| Formula | Symmetry | System | Method | Remark | top zone-centre optical mode [cm⁻¹] | experiment |
|---|---|---|---|---|---|---|
| Ba2VO4 | I4/mmm | +2% equibiaxial strain in (100) | DFT (r2SCAN) | without LO-TO splitting | 547 | - |
| NaAlAsH | P63mc | at 12 GPa | PBE0 | without LO-TO splitting | 1842 | - |
| LaIn2NC2 | P-3m1 | - | MACE-MPA-0 (machine-learned potential) | without LO-TO splitting | 408 | - |
| CaCu2Si | R-3m | - | PET-MAD-S 1.6 (machine-learned potential) | without LO-TO splitting | 358 | - |
| Au2ZnSiS4 | Pmn21 | -3.6% equibiaxial strain in (001) | PET-OMAD-S+D3(BJ) (machine-learned potential) | doubtful: it relaxed to a cell whose proportions differ from the given one's by over 8%; without LO-TO splitting | 549 | - |
| Nb3AuN | Pm-3m | - | MACE-MPA-0 (machine-learned potential) | without LO-TO splitting | 520 | - |
| HfPb2 | P4/nmm | - | hybrid DFT (HSE06) | without LO-TO splitting | 129 | - |
| CaPtPb2O6 | Cmmm | at a pressure of 5 GPa | hybrid DFT (HSE06) | without LO-TO splitting | 686 | - |
| KBaOH | P4/nmm | - | DFT-PBEsol | without LO-TO splitting | 941 | - |
| ScIrRhGa | F-43m | using the ScIrCoGa cell parameters | DFT-PBEsol | without LO-TO splitting | 304 | - |
| CrN | P-6m2 | - | DFT (r2SCAN) | without LO-TO splitting | 596 | CrN (Fm-3m): highest zone-centre phonon = 403 cm⁻¹ (film, 300 K, far-infrared ellipsometry) |
| InBN2 | P-4m2 | at 1.5 GPa | DFT-PBEsol | without LO-TO splitting | 886 | - |